DFT results

L12 Pd3Sc / GGA-PBEsol / theoretical density: 9.875 g/cm^3 / average distance from each atom to its closest neighbor: 2.787 angstrom / length of lattice vector a: 3.942 angstrom / Sc-site bond length averaged over the 12 nearest neighbours: 2.787 angstrom [observed: a = 3.958 Å (diffraction)]
InAlN2 (P3m1), -3.6% biaxial strain in the (10-10) plane / GW (G0W0 from PBEsol) / theoretical band gap: 2.0 eV [observed: Al0.5In0.5N (alloy, wurtzite, P63mc): optical gap = 2.56 eV (film, sputtered on sapphire, degenerate n-type 10^20-10^21 cm-3, Burstein-Moss shifted)]
AlB2-type HfB2 (P6/mmm) / r²SCAN / intrinsic resistivity at 300 K: 5 uOhm cm [observed: resistivity = 10 μΩ cm]
rock-salt PbTe (Fm-3m) / DFT-LDA / volume per atom: 32 A^3/atom [observed: volume = 33.36 Å³/atom (120 K, diffraction)]
CdAs2O6 (P-31m) / HSE06@PBE (remark: doubtful: the k-points may have missed a band edge, or a crossing of bands) / theoretical band gap: 3.8 eV
beta-NaN3 / LDA+SOC / me*: 1.43 m_0
hexagonal TiB2, (0001)-plane biaxial strain: +1% / r²SCAN (remark: without LO-TO splitting) / maximum zone-center phonon frequency (no LO-TO splitting): 849 cm-1
Mg3HgSe4 (P-43m) / GGA-PBEsol / me*: 0.13 m_0